Simulation summary

Mn2GaAl (Pmmm), (110) surface, 13.0 Å film | WC | work function 4.64 eV
CuPt, slab model of the (11-20) surface, around 10 Å thick, {110} surface in the parent cubic setting, substitutional Ag on the outermost Cu sites | RPBE | work function 4.45 eV
(010)-oriented orthorhombic IrRhO4 surface (Cmmm, orthorhombic), slab thickness = 6.4 Å | PBE | work function 6.19 eV
(11-20)-oriented hexagonal CuSc2GeN4 surface (P-6m2, hexagonal), slab thickness = 8.5 Å | PBEsol | work function 3.97 eV
(100)-oriented orthorhombic MoTi3N2 surface (Imm2, orthorhombic), slab thickness = 4.1 Å | PBEsol | work function 3.48 eV
(110)-oriented L10 FeNi surface (P4/mmm, tetragonal), slab thickness = 3.5 Å | LDA | work function 4.71 eV
(110)-oriented modified-fluorite RuO2 surface, slab thickness = 3.4 Å | r2SCAN | work function 5.33 eV; vs measured: RuO2 (P42/mnm): work function 5 eV
MnP, (100) film, about 8 Å thick, with Te for the outermost P | LDA | work function 4.58 eV
SrPd2As2 (P4/nmm), (100) surface, 4.5 Å film | WC | work function 3.79 eV
TiGeSi (Fdd2), (010) surface, 8.6 Å film | rev-vdW-DF2 | work function 4.19 eV
B2 TiZn (Pm-3m), (110) surface, 4.4 Å film | PBEsol | work function 4.42 eV
(110)-oriented B1 LaSe surface, slab thickness = 10.6 Å | r2SCAN | work function 2.26 eV
rhombohedral graphite (C) (R-3m, rhombohedral), 2D sheet, N = 4 layers | r2SCAN (remark: doubtful) | work function 4.35 eV; vs measured: C (graphene, P63/mmc): work function 4.34 eV (monolayer, film)
ZnAg3 (P63/mmc), (0001) surface, 6.9 Å film | PBEsol | work function 4.59 eV
rhombohedral GeSb2Se4 (R3m, rhombohedral), 2D sheet, N = 2 layers | LDA (remark: doubtful) | work function 5.91 eV
trigonal Pt3Se4Te2 (P3m1, trigonal), 2D sheet, 1 monolayer | PBE+D3(BJ) (remark: doubtful) | work function 4.77 eV
(100)-oriented monoclinic NbAs2 surface (C2/m, monoclinic), slab thickness = 12.2 Å | PBEsol | work function 4.69 eV
VO2, slab model of the (100) surface, ~11 Å thick, outermost O replaced by Se | PBE | work function 4.89 eV
(001)-oriented cubic PdSi surface (P2_13, cubic), slab thickness = 9.8 Å | WC | work function 4.64 eV
Ti6CN5 (C2/m), (010) surface, 13.6 Å film | r2SCAN | work function 2.94 eV
(111)-oriented L12 Au3Pd surface, slab thickness = 9.3 Å | PBEsol | work function 5.38 eV
(100)-oriented monoclinic Al2ZnNi surface (P2_1/m, monoclinic), slab thickness = 6.2 Å | BLYP | work function 3.28 eV
(110)-oriented delta-TiH2 surface (Fm-3m, cubic), slab thickness = 9.3 Å | r2SCAN | work function 3.08 eV
MnP-type PtGe (Pnma), (001) surface, 9.1 Å film | PBEsol | work function 4.74 eV